{"formula": "Zn2P2Se6", "sg": "C2/c", "xc": "r2SCAN+U+rVV10", "average volume per atom [Å³ per atom]": 25.4}
{"formula": "2H-LiNbS2", "xc": "r2SCAN+rVV10", "average volume per atom [Å³ per atom]": 15.7, "measured": "volume 15.49 Å³/atom (diffraction)"}
{"formula": "triclinic BaHSi2B2O8F", "sg": "P1, triclinic", "xc": "r2SCAN", "average volume per atom [Å³ per atom]": 10.6}
{"formula": "cubic Mg2Pt3B", "sg": "P4_332, cubic", "xc": "r2SCAN", "average volume per atom [Å³ per atom]": 14.1}
{"formula": "triclinic NaFeAs2O7", "sg": "P-1, triclinic", "xc": "r2SCAN+U", "average volume per atom [Å³ per atom]": 13.3}
{"formula": "orthorhombic B3ON2F", "sg": "Pnnm, orthorhombic", "xc": "r2SCAN+rVV10", "average volume per atom [Å³ per atom]": 9.4}
{"formula": "cubic Na2HgF4", "sg": "Fd-3m, cubic", "xc": "r2SCAN+rVV10", "average volume per atom [Å³ per atom]": 14.7}
{"formula": "monoclinic In2P2O7", "sg": "P2_1/c, monoclinic", "xc": "r2SCAN+rVV10", "average volume per atom [Å³ per atom]": 14.4, "measured": "volume 14.54 Å³/atom (diffraction)"}